We ran PBEsol+DMFT on Nb2CoIrNi8 (space group P-4m2) (1 + 1 superlattice) and found that its theoretical band gap is 0.00 eV.
When Rb4ZnCdPbSn (space group Cm, monoclinic) is calculated with PBE0, the theoretical band gap is 1.13 eV.
When Ca4Zn2Al (space group R-3m) is calculated with HISS, the theoretical band gap is 0.00 eV.
When MoCoRhAl3 (space group P4/mmm, tetragonal) (1 + 1 superlattice) is calculated with PBEsol, the theoretical band gap is 0.00 eV.
We ran HSE12s on CsLaCdS3 (space group Cmcm, orthorhombic) and found that its theoretical band gap is 3.67 eV.
We ran PBEsol on AlVO4 (space group Fd-3m, cubic) and found that its theoretical band gap is 2.89 eV.
When Hf2Zr2C2SeS (space group P-6m2) (3 + 3 superlattice) is calculated with HSE06, the theoretical band gap is 0.00 eV.
When AlB2-type NbB2 (space group P6/mmm) is calculated with WC, the theoretical band gap is 0.00 eV. Experiment gives NbB2 (P6/mmm) a band gap of 0 eV (a metal, no gap).